DFT results

When LuRuGe in Pnma, No. 62 is calculated with r2SCAN+rVV10, the volume is 18 Å³/atom. As measured, it has a volume of 17.81 Å³/atom (diffraction).
We ran r2SCAN+U on BaMn2O4 in Pbcn, No. 60 and found that its largest atomic moment is 3.23 μB, its magnetisation is 0.00 T and its lead of parallel spins over the best other order is -76 meV per magnetic atom.